DFT results

| Crystal | Symmetry | System | Method | V/N [Å³ per atom] | expt. |
|---|---|---|---|---|---|
| CuC₅N₃H₄S | P2₁, monoclinic | (001)-plane biaxial strain: -0.5% | PBE+D3(BJ) | 11.3 | unstrained CuC5N3H4S (P21): volume 12.08 Å³/atom (293 K, diffraction) |
| Al₃GaP₄ | Cm, monoclinic | ε_[010] = +2.4%, uniaxial | PET-MAD-S 1.6 (machine-learned potential) | 20.8 | - |